DFT results

Task: estimate the MS-B86bl result for monoclinic CdBiS2Br (space group #12).
Answer: E_f -0.47 eV/atom

Measurements on unstrained KN3 (I4/mcm) find a highest zone-centre phonon of 2030 cm⁻¹ (powder, IR spectroscopy).
Q: What does PBEsol give for tetragonal potassium azide (-3% uniaxial strain along [100]) (remark: without LO-TO splitting)?
A: The top zone-centre optical mode is 2103 cm⁻¹.